r²SCAN predicts that WSi2C3 (P3m1) has an a-axis length of 3.096 Å and a c lattice constant of 8.096 Å.
r²SCAN gives Sc5ZrAu4 (P4/mmm) an a-axis length of 3.337 Å and a c lattice constant of 18.20 Å.
r²SCAN gives Pd6Ag2B (Fm-3m) an a-axis length of 8.096 Å, a density ρ of 10.83 g cm⁻³, a ⟨d_NN⟩ of 2.242 Å and a separation of the closest pair of atoms of 2.065 Å.
r²SCAN predicts that Rb substituting for Ba (8-fold site) in Ba4IrO6 (R-3c) (1 in 16) has an a-axis length of 10.27 Å, a c lattice constant of 12.65 Å, an average distance from the dopant site to its 8 nearest neighbors of 2.918 Å and a volumetric strain based on volume per atom of 0.715 %.
r2SCAN+D3(BJ) gives an I-on-S substitution (I_S) (site 3 of 8) in NbSn3S8 (P3m1) (1 of 24 replaced) an a-axis length of 3.618 Å, a c lattice constant of 24.23 Å, an average distance from the dopant site to its 3 nearest neighbors of 3.006 Å and a volumetric strain based on volume per atom of 3.004 %.
As measured, ScAgSe2 (orthorhombic, AgErSe2 type, P212121) has a density of 5.33 g/cm³ (X-ray density). r²SCAN gives ScAgSe2 (P-3m1) an a-axis length of 3.899 Å, a c lattice constant of 6.626 Å, a density ρ of 5.915 g cm⁻³, a ⟨d_NN⟩ of 2.762 Å and an average distance from Se to its 6 nearest neighbors of 2.797 Å.
PBEsol gives a film with its surfaces parallel to the (100) planes of Pd7Cu5 (thickness ≈ 7 Å, indexed as {10-10} in the underlying hexagonal cell) an a-axis length of 4.282 Å, a lattice constant b of 10.39 Å, a ⟨d_NN⟩ of 2.550 Å and a thickness d from the bottommost to the topmost atom of 5.502 Å.
r²SCAN predicts that La2ScPd4Si3 (C222) has an a-axis length of 6.055 Å, a lattice constant b of 6.106 Å and a c lattice constant of 10.44 Å.
HSE06 predicts that Mn substituting for Mg in rock-salt MgSe (Fm-3m) (1 in 27) has an a-axis length of 5.466 Å, an average distance from the dopant site to its 6 nearest neighbors of 2.733 Å and a volumetric strain based on volume per atom of 0.013 %.
In the lab, YbAl2Ge2 (P-3m1) shows a = 4.179, c = 7.055 Å (293 K, diffraction). r²SCAN predicts that YbAl2Ge2 (P-3m1) has an a-axis length of 4.178 Å and a c lattice constant of 6.878 Å.
r²SCAN gives As substituting for Fe in MnFe2Si (Fm-3m) (1 in 16) (remark: doubtful: the cells may be in different spin or electronic states, so their differences needn't come from the stated change) an a-axis length of 5.600 Å, an average distance from the dopant site to its 8 nearest neighbors of 2.510 Å and a volumetric strain based on volume per atom of 2.859 %.
In the lab, Ni3Si (Pm-3m) shows a = 3.5 Å (L1_2) and a density of 7.9 g/cm³ (cubic). r²SCAN predicts that trinickel silicide (Ni3Si) (Pm-3m) has an a-axis length of 3.466 Å, a density ρ of 8.141 g cm⁻³, a ⟨d_NN⟩ of 2.451 Å and an average distance from Si to its 12 nearest neighbors of 2.451 Å.